Simulation summary

1. RuTlTeO6 (space group P312), (11-20) surface, 10.5 Å film: HSE06 hybrid DFT magnetic moment per atom 0.00 Bohr magnetons per atom
2. KAlS2 (space group C2/c), neutral K vacancy, 32-atom cell, from the pure elements: optPBE-vdW (remark: doubtful: it includes the strain energy of another functional's geometry) E_f 3.83 eV
3. La2RuPt3As4 (lanthanum ruthenium platinum arsenide) (space group P-4m2, no. 115), neutral missing lanthanum atom, 30-atom cell: r2SCAN meta-GGA mean radial displacement of the defect's first coordination shell (positive outward) -0.014 Å, largest host-atom relaxation distance 0.085 Å
4. clinopyroxene magnesium metagermanate (space group C2/c, no. 15), boron dopant on a germanium site, 1 in 8: TM (remark: doubtful) calculated widest band gap in the vicinity of the Fermi level 2.419 eV; vs measured: undoped MgGeO3 (Pbca): optical gap = 5.68 eV (polycrystal, 295 K, diffuse reflectance)
5. AcAt3, slab model of the (0001) surface, about 12 Å thick, with I for the outermost At: DFT (PBEsol) EA 3.18 eV
6. Rb2KPdF6 (space group I4/m), neutral F interstitial, 30-atom cell: HSE06 hybrid DFT density of states within about 0.4 eV of the Fermi energy 0.268 states/eV per atom
7. Co5Ni intermetallic (space group P-62m, no. 189), (10-10)-oriented surface, 3.7 Å film: DFT (PBEsol) calculated Eg 0.00 eV
8. Cd4S3Se (space group Pmn21), (110) surface, 10.9 Å film: vdW-DF2 ionization potential (IP) 6.25 eV
9. Bi5SbS3Te6 (space group Cm), sheet, 1 layer: HSE06+D3(BJ) calculated minimum vertical band gap 1.473 eV, hole effective mass (harmonic mean over directions) 0.355 m₀
10. CaYRh2 intermetallic (space group P4/mmm, no. 123): DFT (PBEsol) (remark: without LO-TO splitting) highest phonon wavenumber at q = 0 (without LO–TO splitting) 246 cm^-1
11. SrLaAgSe3 (strontium lanthanum silver selenide) (space group P21/m, no. 11): DFT (PBEsol) frequency of the lowest Γ-point optical mode (negative values denote imaginary frequencies) 28.63 cm^-1
12. NbRh (space group Pmma), (110) surface, 6.5 Å film: PET-MAD-S 1.6 (machine-learned potential) surface energy γ 2.71 J/m^2
13. Cd3SnSe4 (cadmium tin selenide) (space group I-42m, no. 121), (100)-oriented surface, 15.6 Å film: N12 EA 4.62 eV
14. rutile VO2 (space group P42/mnm): WC magnetic moment per atom 0.33 Bohr magnetons per atom
15. Mg2NiO3 (magnesium nickel oxide) (space group P-3m1, no. 164), (11-20)-oriented surface, 4.5 Å film: HISS (remark: doubtful: the run may have ended in a false, metastable or unconverged electronic or spin state) magnetic moment per atom 0.22 Bohr magnetons per atom
16. beta-BaV2P4O14: TM largest local magnetic moment (spin contribution) 1.809 μ_B
17. KTlI2 (potassium thallium iodide) (space group R-3m, no. 166), (11-20)-oriented surface, 7.4 Å film: r2SCAN meta-GGA EA 2.30 eV
18. Hf6MnSn2 intermetallic (space group P-62m, no. 189): r2SCAN meta-GGA a-axis lattice constant 7.980 Å, c 3.377 Å
19. V5S4 (vanadium sulfide) (space group I4/m, no. 87), (101)-oriented surface, 11.8 Å film: r2SCAN meta-GGA density of states within about 0.2 eV of the Fermi energy 0.629 states/eV per atom
20. Y2IrSi (yttrium iridium silicide) (space group Amm2, no. 38), (010)-oriented surface, 4.1 Å film: r2SCAN+D3(BJ)-ATM+SOC workfunction 2.98 eV
21. copper(II) tantalate (space group P-1, no. 2), (100)-oriented surface, 14.6 Å film: r2SCAN meta-GGA (remark: not the ground state) ionization potential (IP) 6.14 eV
22. Ti3Ni2AgAl15 intermetallic (space group Cm, no. 8): r2SCAN meta-GGA atomic volume 15.5 A^3/atom
23. Fr3Sb (francium antimonide) (space group I4/mmm, no. 139): DFT (PBEsol) B0 12 GPa
24. Ta3V3Nb (space group R-3): DFT-LDA calculated Eg 0.00 eV
25. Ca2Pd3Sb (calcium palladium antimonide) (space group P63/mmc, no. 194), indium dopant on an antimony site, 1 in 6: SOGGA density of states within about 0.4 eV of the Fermi energy 0.482 states/eV per atom
26. Sc5AuAl4 intermetallic (space group P4/mmm, no. 123), (110)-oriented surface, 9.5 Å film: r2SCAN meta-GGA density of states within about 0.2 eV of the Fermi energy 0.693 states/eV per atom
27. Ca5ZnPb3 intermetallic (space group P63/mcm, no. 193), (10-10)-oriented surface, 8.1 Å film: DFT (PBEsol) density of states within about 0.2 eV of the Fermi energy 0.949 states/eV per atom
28. HfIr3Ge4 (hafnium iridium germanide) (space group Pm, no. 6): r2SCAN meta-GGA density of states within about 0.4 eV of the Fermi energy 0.409 states/eV per atom
29. OsIn3 intermetallic (space group P42/mnm, no. 136): r2SCAN meta-GGA median optical excitation energy 3.147 eV
30. AgZnGaTe3 (space group Cm): DFT (PBEsol) (remark: without LO-TO splitting) highest phonon wavenumber at q = 0 (without LO–TO splitting) 215 cm^-1
31. IrCo4 intermetallic (space group I4/m, no. 87): PET-OMat-S (machine-learned potential) frequency of the lowest Γ-point optical mode (negative values denote imaginary frequencies) 148.8 cm^-1
32. chromium tetraboride (space group Pnnm, no. 58), (001)-oriented surface, 4.2 Å film: DFT-LDA (remark: doubtful: it includes the strain energy of another functional's geometry) surface energy γ 3.71 J/m^2